{"compound": "NbMo", "space_group": "Pm3̄m", "method": "MS2", "remark": "without LO-TO splitting", "highest zone-center phonon [cm-1]": 259}
{"compound": "InAlSb₂", "space_group": "P4̄m2", "method": "MACE-MPA-0+D3(BJ) (machine-learned potential)", "formation energy [eV/atom]": -0.06}
{"compound": "BiBr", "space_group": "C2/m", "method": "r2SCAN+D4", "volume [Å³/atom]": 35.3}
{"compound": "SrMgSe₂", "space_group": "R3̄m", "method": "DFT-PBEsol", "lowest optical phonon at the zone centre (negative if imaginary) [cm⁻¹]": 115.8, "mean electronic relative permittivity": 6.153, "long-wavelength refractive index (mean over directions)": 2.480, "birefringence (extraordinary less ordinary index)": 0.026}
{"compound": "Na₃SbFe₂O₆", "space_group": "C2/m", "method": "DFT-r2SCAN", "largest spin moment on one atom [μB]": 3.640}
{"compound": "InAl₂Sb₃", "space_group": "P3m1", "method": "DFT-HSE06", "theoretical band gap [eV]": 1.14}
{"compound": "Ga₂TeSe", "space_group": "P3m1", "system": "under biaxial strain of +0.8% in the (0001) plane", "experiment": "GaTe0.5Se0.5 (alloy, monoclinic, C2/m): band gap 1.8 eV (nanostructure, photoluminescence)", "method": "HSE06@PBE", "theoretical band gap [eV]": 0.75}
{"compound": "HfTaTi₂Si₄", "space_group": "Pmm2", "method": "DFT-PBE", "volume [Å³/atom]": 15.8}